formula & space group & functional & V/N [Å³ per atom] & measured \\
\hline
Cs6GaBAs4 & C2 & DFT (PBEsol) & 40.6 & - \\
V4Pt5Au & P4/mmm & r2SCAN meta-GGA & 14.5 & - \\
ZrAg4 & I4/m & r2SCAN meta-GGA & 18.0 & - \\
PtZn4Ag4 & Cm & DFT (PBEsol) & 15.2 & - \\
hcp gold & P6_3/mmc & DFT (PBEsol) & 17.0 & volume 17.77 Å³/atom (diffraction) \\
Cu4P4As7N & P1 & PET-MAD-S 1.6 (machine-learned potential) & 18.4 & - \\
Sc2Ru4GaAl & P4/mmm & PET-MAD-S 1.6 (machine-learned potential) & 14.8 & - \\
Li2SrAsH & Cmcm & DFT (PBEsol) & 16.7 & - \\